GGA-PBEsol gives Sr3PCl3 (#221) (remark: without LO-TO splitting) a highest zone-center phonon of 227 cm-1. In the lab, unstrained TaP (non-centrosymmetric body-centred tetragonal (NbAs type), I41md) shows a highest zone-centre phonon of 410.9 cm⁻¹ (single crystal, 300 K, polarized micro-Raman). vdW-DF2 gives TaP (#109) (-3.6% [001] uniaxial strain) (remark: without LO-TO splitting) a highest zone-center phonon of 394 cm-1. GGA-PBEsol gives Mg3Zn4O7 (#160) (remark: without LO-TO splitting) a highest zone-center phonon of 645 cm-1. GGA-PBEsol gives TlSbF6 (#12) (remark: without LO-TO splitting) a highest zone-center phonon of 611 cm-1. GGA-PBEsol gives Zr4AgCu (#123) (remark: without LO-TO splitting) a highest zone-center phonon of 208 cm-1. GGA-PBEsol gives MgZn2S2Se (P3m1) (+0.5% biaxial strain in the (0001) plane) (remark: without LO-TO splitting) a highest zone-center phonon of 353 cm-1. GGA-PBEsol gives Ga5P3As2 (#160) (remark: without LO-TO splitting) a highest zone-center phonon of 373 cm-1. PET-MAD-S 1.6 (machine-learned potential) gives WPt2 (#139) (at the lattice parameters of TaPt2) (remark: without LO-TO splitting) a highest zone-center phonon of 180 cm-1. r2SCAN meta-GGA gives Ag5Cu3 (P4/mmm) (-1.5% uniaxial strain along [110]) (remark: without LO-TO splitting) a highest zone-center phonon of 224 cm-1. HSE06 hybrid DFT gives TiNiCuAl (#216) (external pressure of 12 GPa) (remark: without LO-TO splitting) a highest zone-center phonon of 346 cm-1. PET-OMAD-S (machine-learned potential) predicts that Ta2NbV2N5 (P3m1) (remark: without LO-TO splitting) has a highest zone-center phonon of 635 cm-1. optB88-vdW predicts that Ge3S5Se (Cm) (+3% biaxial strain in the (001) plane) (remark: without LO-TO splitting) has a highest zone-center phonon of 354 cm-1.